compound, symmetry, system, theory, V/N [A^3/atom], observed
Co2NiCu2, P3m1, +1.5% uniaxial strain along [0001], PET-OMat-S (machine-learned potential), 11.3, -
Sr2TiNbO6, I4/m, +1% biaxial strain in the (001) plane, SevenNet-0 (machine-learned potential), 13.1, -
ordered Ta0.5Nb0.5P, Cm, -0.8% biaxial strain in the (010) plane, PET-OMat-S (machine-learned potential), 15.9, -
Sc3TiAl2O9, P4/mmm, -, SevenNet-l3i5 (machine-learned potential), 10.4, -
B2 TiRu, Pm-3m, -, PET-MAD-S 1.6 (machine-learned potential), 14.5, volume = 14.42 Å³/atom (diffraction)
marcasite iron disulfide, Pnnm, -, PBE, 13.6, volume = 13.61 Å³/atom (diffraction)
Ga4NAs2Sb, Pmm2, -, PET-OMAD-S (machine-learned potential), 20.5, -
pyrochlore lutetium hafnate, Fd-3m, -, PBE, 12.7, -
famatinite-type Cu3SbSe4, -, +1% biaxial strain in the (001) plane, PBEsol, 22.3, unstrained Cu3SbSe4 (I-42m): volume = 22.59 Å³/atom (diffraction)
Sn2NF4I, Pmmm, -, PBE+D3(BJ), 23.8, -
ordered Ta0.5Nb0.5C, P-6m2, "at 5 GPa, started as P3m1", LDA, 12.5, -
WZ indium phosphide, -, -, PET-OMAD-S (machine-learned potential), 25.4, InP (F-43m): volume = 25.27 Å³/atom (diffraction)